{"formula": "ZrTa2Ir2Ga2", "sg": "R-3m, rhombohedral", "xc": "DFT-LDA", "remark": "doubtful: it includes the strain energy of another functional's geometry", "formation energy per atom [eV atom⁻¹]": -0.5}
{"formula": "ScNi2Sb", "sg": "P63/mmc, hexagonal", "xc": "DFT-LDA", "remark": "doubtful: it includes the strain energy of another functional's geometry", "formation energy per atom [eV atom⁻¹]": -0.6}
{"formula": "Cs2AgCoI6", "sg": "P-3m1, trigonal", "xc": "HSE06 hybrid DFT", "formation energy per atom [eV atom⁻¹]": -0.9}
{"formula": "UBi2", "sg": "P4/nmm, tetragonal", "lab value": "formation enthalpy = -102.5 kJ/mol (298 K)", "xc": "HSE06 hybrid DFT", "remark": "not the ground state; doubtful: it includes the strain energy of another functional's geometry", "formation energy per atom [eV atom⁻¹]": -0.5}
{"formula": "Hf2PSe", "sg": "R3m, rhombohedral", "xc": "HSE06 hybrid DFT", "remark": "doubtful: it includes the strain energy of another functional's geometry", "formation energy per atom [eV atom⁻¹]": -1.3}
{"formula": "NiAu4Cu2", "sg": "I4/mmm, tetragonal", "xc": "r2SCAN meta-GGA", "formation energy per atom [eV atom⁻¹]": 0.0}
{"formula": "Mn4Co8Al2SnSi", "sg": "C2/m", "xc": "r2SCAN meta-GGA", "remark": "doubtful: it includes the strain energy of another functional's geometry", "formation energy per atom [eV atom⁻¹]": -0.4}
{"formula": "LiO2", "sg": "Pbca", "xc": "SCAN", "remark": "doubtful: it includes the strain energy of another functional's geometry", "formation energy per atom [eV atom⁻¹]": -1.0}
{"formula": "Sr2TaNO3", "sg": "Cmcm, orthorhombic", "xc": "DFT-LDA", "remark": "doubtful: it includes the strain energy of another functional's geometry", "formation energy per atom [eV atom⁻¹]": -3.1}
{"formula": "Ru3Ir", "sg": "Pmmn, orthorhombic", "xc": "r2SCAN meta-GGA", "formation energy per atom [eV atom⁻¹]": -0.1}
{"formula": "Ga7Te10", "sg": "R32", "lab value": "formation enthalpy = -958 kJ/mol, or -0.584 eV per atom (relying on a tabulated enthalpy of Ga₂Te₃, at 298 K, by the electromotive force method)", "xc": "r2SCAN meta-GGA", "formation energy per atom [eV atom⁻¹]": -0.4}
{"formula": "Cu2SiS3", "sg": "Cmc21, orthorhombic", "xc": "MS2", "remark": "doubtful: it includes the strain energy of another functional's geometry", "formation energy per atom [eV atom⁻¹]": -0.4}
{"formula": "Rb2NbI6", "sg": "Fm-3m, cubic", "xc": "WC", "formation energy per atom [eV atom⁻¹]": -1.2}
{"formula": "Mg2Sc2Ag3", "sg": "R-3m", "xc": "r2SCAN+SOC", "formation energy per atom [eV atom⁻¹]": -0.2}
{"formula": "Na2SrO2", "sg": "P-3m1, trigonal", "xc": "r2SCAN+D3(BJ)-ATM", "formation energy per atom [eV atom⁻¹]": -2.0}
{"formula": "PdNi4", "sg": "C2/m, monoclinic", "xc": "PET-OMat-S (machine-learned potential)", "formation energy per atom [eV atom⁻¹]": 0.0}